TiWN (space group P3m1); RPBE; DOS near E_F (about ±0.2 eV) 0.437 states/eV per atom; mean carrier speed at the Fermi energy 5.141 10⁵ m/s
cubic perovskite CsCaBr3 (space group Pm-3m); SCAN; cell volume per atom 37 Å^3/atom
blue gold (In₂Au); DFT (PBEsol); unit-cell edge length a 6.536 Å; volumetric mass density 10.15 g/cc; ⟨d_NN⟩ 2.830 Å; vs experiment: a = 6.5 Å (C1 (fluorite or antifluorite type)), density 10.3 g/cm³
breithauptite (NiSb) (space group P63/mmc), at 5 GPa; DFT-LDA; cell volume per atom 16 Å^3/atom; vs experiment: NiSb (P63/mmc) at ambient pressure: volume 17.28 Å³/atom (diffraction)